{"formula": "Pt5Rh2Ru7", "sg": "P3m1, No. 156", "xc": "MACE-MPA-0 (machine-learned potential)", "average volume per atom [Å³/atom]": 14.5}
{"formula": "AlGaS3", "sg": "Cc, No. 9", "xc": "PET-OMat-S (machine-learned potential)", "average volume per atom [Å³/atom]": 22.7}
{"formula": "Li2NbO6Ta", "sg": "R3, No. 146", "case": "[0001] axis strained uniaxially by +3%", "xc": "PET-OMAD-S (machine-learned potential)", "average volume per atom [Å³/atom]": 10.6}
{"formula": "C40 HfSn2", "case": "+2.4% isotropic strain within the (0001) plane", "xc": "PET-OMat-S (machine-learned potential)", "average volume per atom [Å³/atom]": 23.6}
{"formula": "Mn2O5Sr2", "sg": "P4/mmm, No. 123", "case": "non-spin-polarized", "xc": "GGA-PBE", "average volume per atom [Å³/atom]": 12.1, "expt.": "Mn2O5Sr2 (Pbam): volume = 12.58 Å³/atom (diffraction)"}
{"formula": "CdMg2O4Zn", "sg": "C2/m, No. 12", "case": "-2% isotropic strain within the (100) plane", "xc": "GGA-PBEsol", "average volume per atom [Å³/atom]": 10.2}
{"formula": "ErCr6Si6", "sg": "Cmcm", "xc": "GGA-PBE", "average volume per atom [Å³/atom]": 13.3}
{"formula": "Ti2NbTa2C5", "sg": "R3m", "case": "+1% biaxial strain in the (10-10) plane", "xc": "GGA-PBE", "average volume per atom [Å³/atom]": 11.0}
{"formula": "CoPt2Ni", "sg": "Pmm2", "xc": "EAM (force field)", "average volume per atom [Å³/atom]": 12.8}
{"formula": "ordered AlP0.25As0.75", "sg": "P-43m, No. 215", "xc": "GFN1-xTB (tight binding)", "average volume per atom [Å³/atom]": 21.5}
{"formula": "As2LaRu2", "sg": "I4/mmm, No. 139", "xc": "r²SCAN", "average volume per atom [Å³/atom]": 19.1}
{"formula": "ordered Hf0.5Zr0.5O2", "sg": "C2/m, No. 12", "xc": "MACE-MPA-0 (machine-learned potential)", "average volume per atom [Å³/atom]": 11.2}
{"formula": "ScB12", "sg": "Fm-3m", "xc": "rSCAN", "average volume per atom [Å³/atom]": 7.8, "expt.": "volume = 7.80 Å³/atom (diffraction)"}
{"formula": "chalcopyrite silver gallium diselenide", "case": "+4.5% isotropic strain within the (001) plane", "xc": "GGA-PBEsol", "average volume per atom [Å³/atom]": 24.9, "expt.": "unstrained AgGaSe2 (I-42d): volume = 24.42 Å³/atom (diffraction)"}
{"formula": "PbSiSn2", "sg": "R3m, No. 160", "case": "[0001] axis strained uniaxially by +2%", "xc": "r²SCAN", "average volume per atom [Å³/atom]": 33.1}
{"formula": "CHf2N3Nb2", "sg": "Pm, No. 6", "case": "+0.75% isotropic strain within the (001) plane", "xc": "r²SCAN", "average volume per atom [Å³/atom]": 11.5}